Compound & Space group & Case & Theory & Remark & Result & experimental value \\
\hline
CeRuCo & Imma, no. 74 & - & PBEsol & - & density of states within about 0.2 eV of the Fermi level 1.493 states/eV per atom; spin polarisation near the Fermi level -30.63 %; largest spin moment on one atom 0.784 μB & - \\
Ni$_7$Cu$_2$ & P$\bar{3}$1m, no. 162 & at 12 GPa & HSE06 & doubtful: the cell isn't fully relaxed & density of states within about 0.2 eV of the Fermi level 0.316 states/eV per atom; spin polarisation near the Fermi level -27.96 %; largest spin moment on one atom 0.961 μB & - \\
TaW$_7$ & C2/m, no. 12 & - & AM05 & - & density of states within about 0.2 eV of the Fermi level 0.382 states/eV per atom & - \\
MgPd$_5$ & R32, no. 155 & - & OFR2 & - & density of states within about 0.2 eV of the Fermi level 1.431 states/eV per atom & - \\
ZrPt3 & Pm-3m & on the lattice of LaPt3 & PBEsol & - & density of states within about 0.2 eV of the Fermi level 0.248 states/eV per atom; mean Fermi velocity 2.855 10⁵ m/s & - \\
Cs$_2$AgSiBr$_5$Cl & I4mm, no. 107 & - & LAK & - & density of states within about 0.2 eV of the Fermi level 0.139 states/eV per atom & - \\
Ir$_3$PbB & R$\bar{3}$m, no. 166 & - & LDA & - & density of states within about 0.2 eV of the Fermi level 0.373 states/eV per atom & - \\
MoRhCoCu & F$\bar{4}$3m, no. 216 & - & PBEsol & not the ground state & density of states within about 0.2 eV of the Fermi level 0.867 states/eV per atom; mean Fermi velocity 1.810 10⁵ m/s; spin polarisation near the Fermi level 42.03 %; elastic constant C11 220.1 GPa; elastic constant C12 260.6 GPa; elastic constant C44 104.2 GPa & - \\
Nb$_4$Co$_3$Ni & Amm2, no. 38 & - & HSE06 & - & density of states within about 0.2 eV of the Fermi level 0.634 states/eV per atom & - \\
Sn$_3$Te$_4$ & R$\bar{3}$m, no. 166 & +1.5% biaxial strain in the (0001) plane, other dimensions held & TM & - & density of states within about 0.2 eV of the Fermi level 0.213 states/eV per atom & - \\
HfNbLiCuSn$_4$ & Pmm2, no. 25 & - & r²SCAN-L & - & density of states within about 0.2 eV of the Fermi level 0.251 states/eV per atom & - \\
BaAgCl$_6$ & R$\bar{3}$m, no. 166 & - & r2SCAN & - & density of states within about 0.2 eV of the Fermi level 0.334 states/eV per atom & - \\
A15 Ti$_3$Sb & - & -2.4% biaxial strain in the (001) plane & PBEsol & - & density of states within about 0.2 eV of the Fermi level 1.613 states/eV per atom; energy relative to the unstrained cell 18.74 meV/atom; mean in-plane stress, positive in tension -6.805 GPa & - \\
ScAuPd4 & F-43m & - & PBEsol+U & - & density of states within about 0.2 eV of the Fermi level 0.610 states/eV per atom & - \\
RuFe$_2$ZnC & P4/mmm, no. 123 & +3.6% uniaxial strain along [001] & PBEsol & - & density of states within about 0.2 eV of the Fermi level 0.698 states/eV per atom; spin polarisation near the Fermi level -45.67 %; largest spin moment on one atom 1.880 μB; magnetocrystalline anisotropy (positive for an easy axis) 0.281 meV/atom; magnetocrystalline anisotropy per volume (positive for an easy axis) 3.912 MJ/m³; orbital moment of the most magnetic element 0.060 μB & - \\
Nb$_5$Ru & P4/mmm, no. 123 & -1% biaxial strain in the (001) plane & SCAN+rVV10 & - & density of states within about 0.2 eV of the Fermi level 0.716 states/eV per atom & - \\
L10 CoPt & P4/mmm & -0.5% uniaxial strain along [001] & optB88-vdW & - & density of states within about 0.2 eV of the Fermi level 1.156 states/eV per atom; mean Fermi velocity 3.655 10⁵ m/s; spin polarisation near the Fermi level -64.70 %; largest spin moment on one atom 1.810 μB; energy relative to the unstrained cell 0.272 meV/atom; uniaxial stress, positive in tension -1.042 GPa & CoPt (P4/mmm): ordered moment 1.7 μB (for Co, on a powder) \\
CrFe$_5$Al$_2$ & I4/mmm, no. 139 & - & MS1 & - & density of states within about 0.2 eV of the Fermi level 0.424 states/eV per atom; spin polarisation near the Fermi level 76.91 %; largest spin moment on one atom 2.581 μB & - \\
WGe2 & I4/mmm & -1.2% biaxial strain in the (110) plane & PBEsol & - & density of states within about 0.2 eV of the Fermi level 0.255 states/eV per atom; mean Fermi velocity 4.607 10⁵ m/s; energy relative to the unstrained cell 6.743 meV/atom; mean in-plane stress, positive in tension -6.199 GPa & - \\
PdSr$_2$I & P2$_1$/m & - & r2SCAN & - & density of states within about 0.2 eV of the Fermi level 0.388 states/eV per atom & - \\
Au$_5$Ag$_4$Sb & P3m1, no. 156 & at 16 GPa & PBEsol+D3 & - & density of states within about 0.2 eV of the Fermi level 0.262 states/eV per atom & - \\
Co7Pd2 & P-31m & - & PBEsol & - & density of states within about 0.2 eV of the Fermi level 0.910 states/eV per atom; spin polarisation near the Fermi level -69.23 %; largest spin moment on one atom 1.832 μB & - \\
Hf$_3$Ru$_4$Zn & R$\bar{3}$m, no. 166 & +3% biaxial strain in the (0001) plane & HSE06 & - & density of states within about 0.2 eV of the Fermi level 0.314 states/eV per atom; energy relative to the unstrained cell 30.99 meV/atom; mean in-plane stress, positive in tension 10.19 GPa & - \\
O'3-NaNiO2 & C2/m & +1.5% biaxial strain in the (001) plane, other dimensions held & PBEsol & - & density of states within about 0.2 eV of the Fermi level 0.243 states/eV per atom; mean Fermi velocity 1.349 10⁵ m/s; spin polarisation near the Fermi level 83.97 %; largest spin moment on one atom 0.703 μB; energy relative to the unstrained cell 4.150 meV/atom; mean in-plane stress, positive in tension 4.771 GPa & unstrained NaNiO2 (monoclinic Jahn-Teller distorted layered structure, C2/m): ordered moment 1 μB (powder, for Ni, neutron diffraction) \\